Calculated properties

Task: estimate the r2SCAN meta-GGA result for Sr2PdAs2 in Immm.
Answer: signed distance to the hull of all other phases (positive above) 50 meV/atom and DOS at the Fermi level 0.24 per eV per atom

Task: estimate the r2SCAN meta-GGA result for monoclinic Sr2YSbO6 in C2/m.
Answer: E_f -2.94 eV per atom

Q: What does RPBE give for the (010) surface of Y2Ru5B4 in Fmmm?
A: The RPBE ΔE_ads(*N) is -1.48 eV.

Q: What does r2SCAN meta-GGA give for hydrogen in an interstitial position in hexagonal SmPdIn in P-62m (remark: 4f moments left out)?
A: The binding energy of a single interstitial H atom is 0.54 eV, the ΔV on adding one H atom is 4.3 Å^3 and the change in total cell magnetisation on addition of one hydrogen atom is 0.00 μ_B.

Task: estimate the r2SCAN ΔSCF with a full core hole result for the HO-Si(NH)(O)-O-Si-SH dimer model with +0.5% imposed strain.
Answer: ΔEB(O 1s) 0.46 eV and Si(2p) core-electron binding energy shift at the right atom 1.67 eV

Task: estimate the DFT code (r2SCAN, Freysoldt) result for threefold vacancy beside Nb and Sr in HfO2 at Δμ(O) = −2 eV (remark: Fermi level 2 eV below the conduction edge).
Answer: formation energy of the defect 3.00 eV

Task: estimate the DFT (PBE) result for the (331) cubic Sr2Ir surface in Fm-3m.
Answer: surface energy σ 0.54 J m⁻²

Q: What does DFT (PBE) give for the Σ3(111) grain boundary in niobium with segregated carbon?
A: The energy change on solute segregation is -0.498 eV per solute, the embrittling potency is -0.758 eV per solute, the segregation energy of the least strongly bound solute atom is -0.498 eV and the GB expansion δz is 0.266 Å.

Q: What does r2SCAN+rVV10 give for cubic polonium dioxide in Fm-3m?
A: The V/N is 13.4 Å^3/atom.
In experiments on PoO2 (Fm-3m), the volume is 14.93 Å³/atom (diffraction).

Q: What does r2SCAN meta-GGA give for orthorhombic TiCoNi2 in Ama2?
A: The maximum local magnetic moment is 1.21 μ_B, the magnetization is 0.24 T, the Fermi-level spin polarization magnitude is 50 % and the magnetic energy difference ΔE = E_other − EFM (lowest-energy other order) is 37.3 meV per magnetic atom.

Q: What does r2SCAN+rVV10 give for 1T'-TaTe2 in C2/m?
A: The theoretical density is 9.04 g cm⁻³, the signed distance to the hull of all other phases (positive above) is -41 meV/atom, the E_coh is 4.88 eV per atom and the DOS at the Fermi level is 0.34 per eV per atom.
Experiment gives it a density of 9.16 g/cm³ (monoclinic).

Task: estimate the r2SCAN meta-GGA result for hydrogen in an interstitial position in hexagonal Sm3Sc3Pd2Pt in P-62m.
Answer: binding energy of a single interstitial H atom 0.75 eV and ΔV on adding one H atom 1.1 Å^3

Task: estimate the HSE06+D3 result for stannite Cu2CdSnTe4.
Answer: magnetic moment 0.00 μB per atom

Q: What does r2SCAN meta-GGA give for ThP2 in P21/m?
A: The E_f is -1.23 eV per atom.

Q: What does r2SCAN meta-GGA give for ZnAlF5 in C2/c?
A: The E_f is -3.28 eV per atom.

Q: What does our DFT code (PBEsol) give for InP: InP with 3 P removed, in charge state +1, structure 1de7a9?
A: The ΔE vs. initial structure is -0.34 eV.

Q: What does DFT (PBE) give for the HO-Si(NH)-S-Si-OH dimer model with +0.5% imposed strain?
A: The strain plus steric repulsion energy is 0.84 eV per dimer and the ionisation potential is 4.67 eV.

Task: estimate the DFT (PBE) result for a surface of H2N–Si–Si(NH)–H dimers strained by +1.5%.
Answer: strain plus steric repulsion energy 1.15 eV per dimer and ionisation potential 3.99 eV

Q: What does r2SCAN meta-GGA give for LaPd in Fm-3m (no spin)?
A: The theoretical density is 7.45 g cm⁻³, the E_coh is 4.79 eV per atom and the DOS at the Fermi level is 0.587 per eV per atom.

Task: estimate the r2SCAN meta-GGA result for rhombohedral CuNiO3 in R-3.
Answer: V/N 9.1 Å^3/atom

Q: What does our DFT code (PBEsol) give for Cu: the Cu(111) surface with 1 Cu, 2 O and 1 S added, structure ee2a7a?
A: The ΔE vs. initial structure is -0.38 eV.

Task: estimate the HSE06 configuration-coordinate curves, with band edges from PBE+U shifted to HSE06 result for Ga20In16N36:Ba (10 nm thick).
Answer: electron capture barrier 0.0226 eV

Q: What does VASP (PBEsol) give for Ga-doped Si (3×10¹³ cm⁻³) under +0.3% strain?
A: The binding energy (BE) is 43.2 meV and the freeze-out temperature is 54.9 K.

Q: What does r2SCAN meta-GGA give for rhombohedral Li2BaTh3Ge4 in R-3m?
A: The magnetic moment is 0.00 μB per atom.